| compound | space group | case | theory | remark | result | experiment |
|---|---|---|---|---|---|---|
| Cr2HfVN4 | R3m | (11-20) surface, 6.0 Å film | r2SCAN | doubtful | highest spin magnetic moment among all atomic sites 3.108 μB | - |
| MnMgCs<sub>2</sub>Cl<sub>6</sub> | No. 139 | Te<sub>Cl</sub>, 1 in 18 | HSE06 | - | highest spin magnetic moment among all atomic sites 4.591 μB | - |
| Fe<sub>2</sub>CdCaGe<sub>4</sub>O<sub>12</sub> | No. 5 | - | TM | - | highest spin magnetic moment among all atomic sites 0.015 μB | - |
| Co<sub>2</sub>CsSe<sub>2</sub> | No. 139 | - | PBEsol+SOC | doubtful: the result may owe much to the strain of another method's geometry | highest spin magnetic moment among all atomic sites 1.831 μB; magnitude of the largest atomic orbital magnetic moment 0.088 μB | ordered moment = 0.52 μB (single crystal, for Co, SQUID-VSM magnetisation) |
| NiBa<sub>2</sub>Te<sub>4</sub>O<sub>10</sub>Cl<sub>2</sub> | No. 2 | - | r2SCAN | - | highest spin magnetic moment among all atomic sites 1.646 μB | - |
| OsRb<sub>2</sub>F<sub>6</sub> | No. 225 | - | HSE06 | - | highest spin magnetic moment among all atomic sites 1.666 μB | - |
| CaB<sub>2</sub>N<sub>3</sub>H<sub>13</sub> | No. 14 | C<sub>N</sub> (site 3 of 3), 1 in 12 | HSE06+D3 | doubtful: two programs disagree under rVV10 | highest spin magnetic moment among all atomic sites 0.452 μB | - |
| SnSi<sub>5</sub>C<sub>6</sub> | No. 115 | neutral V<sub>C</sub> (site 2 of 3), 48-atom cell | LDA | - | highest spin magnetic moment among all atomic sites 0.000 μB | - |
| CsFeI3 | C2/m | - | optB86b-vdW+U | - | highest spin magnetic moment among all atomic sites 3.572 μB | - |
| GaMo<sub>4</sub>Se<sub>8</sub> | No. 119 | - | HSE06 | - | highest spin magnetic moment among all atomic sites 0.249 μB | - |
| V<sub>2</sub>Zr<sub>4</sub>C<sub>3</sub>N<sub>3</sub> | No. 156 | Co<sub>V</sub> (next to 6 N), 1 in 6 | HSE06 | - | highest spin magnetic moment among all atomic sites 2.179 μB | - |
| MoZnF<sub>6</sub> | No. 12 | two-dimensional structure, 1 layer | rVV10 | - | highest spin magnetic moment among all atomic sites 1.248 μB | - |
| La4N2O | - | (11-20) film, about 9 Å thick (on the ordered crystal's own axes), with Gd for the outermost La | HSEsol | - | highest spin magnetic moment among all atomic sites 6.997 μB | - |
| NiCo<sub>2</sub>Rb<sub>2</sub>S<sub>4</sub> | No. 69 | - | vdW-DF2 | - | highest spin magnetic moment among all atomic sites 0.896 μB | - |
| Ni<sub>3</sub>PtO<sub>6</sub> | No. 146 | - | PBEsol | - | highest spin magnetic moment among all atomic sites 1.258 μB | - |
| MnLiNaS<sub>2</sub> | No. 1 | - | WC | - | highest spin magnetic moment among all atomic sites 4.166 μB | - |